compound; space group; system; theory; result; measured
rhombohedral indium gallium aluminum antimonide InGa4AlSb6; R3, no. 146; -; PBEsol; "density 5.385 g/cc; mean distance to the closest neighbouring atom 2.660 Å; cell parameter a 7.552 Å; lattice constant c 21.56 Å; avg. NN distance at the Sb site (4 neighbors) 2.680 Å"; -
tetragonal barium manganese antimonide BaMnSb2; I4/mmm, no. 139; -; PBE; magnetic moment per atom 0.00 Bohr magnetons per atom; -
cubic barium zirconium titanium oxide Ba2ZrTiO6; Fm-3m, no. 225; under an applied pressure of 5 GPa; rSCAN; calculated direct band gap 2.813 eV; -
monoclinic gallium aluminum phosphide GaAlP2; Cm, no. 8; -; SevenNet-l3i5 (machine-learned potential); cell volume per atom 20.8 Å^3/atom; -
alpha-NaS; P-62m; -; PBE; direction-averaged hole mass mh (harmonic mean) 1.014 m_e; -
orthorhombic GeZrO3; Pnma, no. 62; -; PBE; calculated direct band gap 2.220 eV; -
tetragonal hafnium zirconium selenide HfZrSe4; P-4m2, no. 115; under an applied pressure of 1 GPa; WC; cell volume per atom 23.2 Å^3/atom; -
orthorhombic CdHgSeTe; Pmm2, no. 25; -; PET-OMAD-S (machine-learned potential); cell volume per atom 31.4 Å^3/atom; -
orthorhombic zirconium germanide ZrGe; Cmcm, no. 63; -; PBEsol; "density 6.540 g/cc; mean distance to the closest neighbouring atom 2.756 Å; cell parameter a 3.767 Å; b 6.496 Å; lattice constant c 6.800 Å; avg. NN distance at the Zr site (10 neighbors) 3.085 Å"; -
cubic cesium silver aluminum fluoride Cs2AgAlF6; Fm-3m, no. 225; -; PBEsol; "Voigt–Reuss–Hill shear modulus 12.37 GPa; Young's modulus E in the Hill approximation 34.41 GPa; elastic modulus C11 61.22 GPa; elastic modulus C12 48.54 GPa; elastic modulus C44 19.30 GPa"; -
rhombohedral SeICl; R-3, no. 148; -; PBE0@PBE; calculated direct band gap 2.371 eV; -
trigonal HgCd2S2Se; P3m1, no. 156; -; PET-OMat-S (machine-learned potential); lowest zone-center optical phonon frequency (negative if imaginary) 26.08 cm⁻¹; -
Ni4AgCuIn2; Pm; -; PBE; formation energy 0.03 eV atom⁻¹; -
orthorhombic Cs5Cl3Br2; Cmmm, no. 65; +2% [010] uniaxial strain; PBEsol; "cell parameter a 5.831 Å; b 29.85 Å; lattice constant c 4.137 Å; density 4.293 g/cc; mean distance to the closest neighbouring atom 3.566 Å; min. Cl–1NN distance 3.552 Å"; -
1T-WS2; -; -; GFN1-xTB (tight binding); cell volume per atom 16.3 Å^3/atom; WS2 (R3m): volume 17.74 Å³/atom (diffraction)
1T-SnSe2; P-3m1, no. 164; -; LDA; cell volume per atom 24.5 Å^3/atom; volume 25.74 Å³/atom (diffraction)
hexagonal BN; -; -3% [1-100] uniaxial strain; GLLB-SC; calculated direct band gap 6.426 eV; BN (hexagonal (h-BN), P63/mmc): smallest direct gap 6.45 eV (film, doped, 300 K, photocurrent excitation spectroscopy)
La5Si3; I4/mcm; +1.2% shear strain between [100] and [001]; AM05; density of states within about 0.4 eV of the Fermi energy 0.937 states/eV per atom; -
monoclinic AuB3P3; Pm, no. 6; -; PET-OMAD-S (machine-learned potential); lowest zone-center optical phonon frequency (negative if imaginary) -127.2 cm⁻¹; -
hexagonal intermetallic Co3NiCu3Zn; P-6m2, no. 187; under an applied pressure of 8 GPa; PBEsol; "cell parameter a 4.914 Å; lattice constant c 4.085 Å; density 9.553 g/cc; mean distance to the closest neighbouring atom 2.436 Å; min. Cu–1NN distance 2.428 Å; longest Cu–neighbour distance in the first coordination sphere 2.497 Å"; -
orthorhombic silver nickel fluoride AgNiF4; Cmmm, no. 65; -; r2SCAN; magnetic moment per atom 0.17 Bohr magnetons per atom; -
gamma-AgI; -; -; HSE06@PBE; calculated band gap 2.43 eV; band gap 2.8 eV (zincblende)
Sc5GaN6; C2/m; -; PBE; me* 0.29 m_e; -
half-Heusler CoTiSb; -; under an applied pressure of 2 GPa; B3LYP; calculated direct band gap 2.945 eV; -